Computed values

Within DFT-PBE, Ge substituting for In in InSb (space group P3m1) (1 in 18) is found to have a unit-cell edge length a of 4.689 angstrom, a length of lattice vector c of 7.642 angstrom, a ⟨d⟩ from the doped site to its 4 NNs of 2.770 angstrom and a relative variation of the volume per atom of -0.533 %. Within HSE06@PBE, the ordered ZnSe₀.₆Te₀.₄ (100) surface (space group Imm2, orthorhombic) (4.1 Å thin film) is found to have a theoretical band gap of 3.32 eV. Within PBEsol+D3(BJ), the B₂AsSb (112̄0) surface (space group P3m1, trigonal) (3.6 Å thin film) is found to have an ionisation energy of 5.20 eV. A mercury-on-aluminum substitution (Hg_Al) in Al₂AsPO₈ (space group I4̄, tetragonal) (1 of 4 replaced) was studied in DFT-PBEsol, where its substitution energy equals 8.98 eV. Within r²SCAN+D3(BJ), Ta2SSe3 (space group P3m1) (remark: doubtful) is found to have a near-Fermi-level density of states (DOS, window half-width ≈ 0.4 eV) of 0.613 states/eV per atom. Within DFT-PBE, cubic SrSnO3 (space group Pm-3m) is found to have a cell volume per atom of 13.8 Å^3/atom. In experiments on SrSnO3 (Pnma), the volume is 13.13 Å³/atom (diffraction). the t-zirconia (100) surface (5.4 Å thin film) was studied in DFT-PBE, where its surface energy γ equals 1.58 J m⁻². When ZrO2 (tetragonal, P42/nmc) is measured, the mean surface energy is 0.9 J/m² (powder, nanostructure, surface enthalpy, nanocrystalline, area from XRD crystallite size, oxide melt solution calorimetry). the InGaAl₂N₄ (010) surface (space group Cm, monoclinic) (4.8 Å thin film) was studied in HSE06@PBE, where its CBM depth below vacuum equals 3.94 eV. A 2D sheet of SiP₂ (silicon diphosphide) (space group Pbam, orthorhombic) (2-layer stack) was studied in PBE+D3(BJ), where its energy of cleavage equals 0.46 J m⁻². A 2D sheet of MgP₂TiS₆ (space group C2, monoclinic) (2-layer stack) was studied in DFT (r2SCAN) (remark: not the ground state), where its CBM depth below vacuum equals 4.36 eV. Within DFT-PBEsol, W (tungsten) (space group Im3̄m, cubic) is found to have a cell volume per atom of 15.7 Å^3/atom. Experiment gives it a volume of 15.85 Å³/atom (diffraction). PdRu₃ (space group Pm3̄m, cubic) was studied in MACE-MPA-0 (machine-learned potential), where its cell volume per atom equals 14.2 Å^3/atom. Within HSE06@PBE, the (11-20) surface of Cd2HgS2Se (space group P3m1) (4.3 Å film) is found to have a theoretical band gap of 2.52 eV. Within TPSS, N substituting for O (site 3 of 6) in TaVO5 (space group Pmm2) (5% N) is found to have a M_tot per cell of 1 Bohr magnetons and a largest atomic spin magnetic moment of 0.511 Bohr magnetons. Within DFT (LDA), the (100) surface of HPbOBr (space group Pnma) (10.9 Å film) (remark: doubtful: the cell isn't fully relaxed) is found to have a surface energy γ of 0.46 J m⁻². A 2D sheet of WS₂ (tungsten disulfide) (space group P6₃/mmc, hexagonal) (3-layer stack) was studied in DFT-PBE, where its theoretical band gap equals 1.17 eV. As measured, WS2 (2H monolayer, P63/mmc) has an optical gap of 2.02 eV (monolayer, film, 80 K, photoluminescence).